Calculated properties

compound, space group, case, method, remark, result, measured
Mo2W3Nb2, C2/m, "(001) surface, film thickness 14.0 Å", GGA-PBEsol, -, calculated band gap 0.00 eV, -
LiInO, P4/mmm, -, WC, -, density of states within about 0.4 eV of the Fermi level 0.164 states/eV per atom, -
Mo2Se3Te, Pmc21, "2D slab, 2-layer-thick film", PBE+D3(BJ), doubtful, ionization potential 4.52 eV, -
wurtzite CdS, P63mc, "(10-10) surface, film thickness 3.6 Å", SevenNet-l3i5+D3(BJ) (machine-learned potential), -, surface energy 0.42 J/m2, -
SiC, R-3m, "(11-20) surface, film thickness 9.3 Å", PET-OMat-S (machine-learned potential), -, surface energy 2.54 J/m2, "SiC (hexagonal, P63mc): mean surface energy 3 J/m²"
Zr3GeO8, Cmmm, "Sb substituting for Zr (site 1 of 2), 1 in 12", MACE-MPA-0 (machine-learned potential), -, substitution energy 5.28 eV, -
FeSi-type RuSi, P213, "(001) surface, 7.1 Å film", r²SCAN, doubtful: it includes the strain energy of another functional's geometry, surface energy 2.30 J/m2, -
Li2Si, R-3m, "Ag_Li center (13-fold site), Ag doping level: 25%", r²SCAN, -, lattice constant a 4.345 Å; lattice constant c 18.48 Å; mean distance from the doped site to its 13 nearest neighbours 2.852 Å; change in volume per atom 0.687 %, -
SnTiSe4, P3m1, "vanadium substitutional on Ti, 1 of 4 replaced", PBE+D3(BJ), -, lattice constant a 3.671 Å; lattice constant c 11.99 Å; mean distance from the doped site to its 6 nearest neighbours 2.557 Å; change in volume per atom -0.905 %, -
ZrNbCN, P4/mmm, "neutral N vacancy, 32-atom cell", r²SCAN, -, density of states within about 0.4 eV of the Fermi level 0.367 states/eV per atom, -
CuSr2O4, I4/mmm, -, GGA-PBE, doubtful, density of states within about 0.4 eV of the Fermi level 0.344 states/eV per atom, -
Ni2B, I4/mcm, "(100) surface, film thickness 7.4 Å", r²SCAN, -, mean distance to the nearest neighbour 2.001 Å; distance between the film's outermost nuclei 6.382 Å; shortest distance between two atoms 1.941 Å, -
AlIn2Sb2As, P3m1, "(11-20) surface, film thickness 8.9 Å", GGA-PBE, doubtful: it includes the strain energy of another functional's geometry, surface energy 0.39 J/m2, -
KSr2AsI2, P-6m2, "(11-20) surface, 4.5 Å film", HSE06@PBE, -, calculated band gap 1.82 eV, -
MgSiN2, P3m1, "(11-20) surface, film thickness 10.8 Å", r²SCAN, -, electron affinity 2.63 eV, -
CuFeI4, P2/m, -, rev-vdW-DF2, -, formation energy -0.39 eV/atom, -
HgTe, F-43m, -, Stillinger-Weber (force field), -, shear modulus (Hill average) 14.42 GPa; Young's modulus (Hill average) 38.85 GPa; elastic constant C11 56.65 GPa; elastic constant C12 35.13 GPa; elastic constant C44 17.55 GPa; Poisson's ratio (Hill average) 0.347, "shear modulus 14.7 GPa, Young's modulus 39.4 GPa (290 K, Hill average from single-crystal stiffnesses), C11 54.8 GPa (zincblende, 290 K), C12 36.76 GPa (single crystal, 290 K, ultrasonic), C44 21.1 GPa (zinc blende, 300 K), Poisson's ratio 0.344 (isotropic average of measured elastic constants)"
VPO5, C2/m, "Sn_P center, 1 of 4 replaced", GGA-PBEsol, -, lattice constant a 9.589 Å; lattice constant b 6.292 Å; lattice constant c 6.330 Å; mean distance from the doped site to its 4 nearest neighbours 1.960 Å; change in volume per atom 9.892 %, -
CaGaGeH, P3m1, "(11-20) surface, 10.4 Å film", revPBE, -, electron affinity 3.48 eV, -
BiSbSeTe2, R3m, "P_Se center, 1 of 7 replaced", PBE+D3(BJ), -, substitution energy 1.36 eV, -
Cr2I2ClBr3, -, 2D slab, GGA-PBE, -, hole mass (harmonic mean over directions) 5.880 m_e; largest spin moment on one atom 2.794 μB, -
Pt2SSe3, Pm, -, rev-vdW-DF2, -, density of states within about 0.2 eV of the Fermi level 0.194 states/eV per atom, -
VNbTaN3, P3m1, -, r²SCAN, -, density of states within about 0.4 eV of the Fermi level 0.119 states/eV per atom, -
alpha-Ga2O3, -, "(0001) surface, film thickness 6.7 Å", HSE06@PBE, -, electron affinity 3.64 eV, Ga2O3 (β): electron affinity 4 eV (bulk)
Ta2MgO6, P42/mnm, "(001) surface, film thickness 9.2 Å", DFT-LDA, -, ionization potential 7.69 eV, -
rutile-type CrO2, -, "Fe_Cr center, Fe doping level: 25%", HSE, -, net spin moment of the cell 8 μB; largest spin moment on one atom 2.189 μB, -
rhombohedral InSe, -, "2D slab, 3-layer-thick film", r²SCAN, -, electron affinity 4.59 eV, "InSe (layered, R3m): electron affinity 4.45 eV (few layers)"
Tl3AsSeS2, Cm, -, GGA-PBEsol, -, transverse speed of sound in a polycrystal 1.135 km/s; elastic Debye temperature 127.2 K, -
tetragonal CdCu2GeSe4, -, "neutral V_Cd center, 32-atom cell, μi = μi(pure element)", PET-OMat-S (machine-learned potential), -, formation energy 1.48 eV, -
Cd2Pb3Te5, C2/m, -, GGA-PBEsol, -, calculated gap between filled and empty levels 0.020 eV, -
NiPt2Pd, Pmmm, "(110) surface, film thickness 6.7 Å", GGA-PBE, -, mean distance to the nearest neighbour 2.663 Å; distance between the film's outermost nuclei 4.659 Å; shortest distance between two atoms 2.615 Å, -
AlSc2YN4, P2/m, -, PBEsol0, -, calculated band gap 1.98 eV, -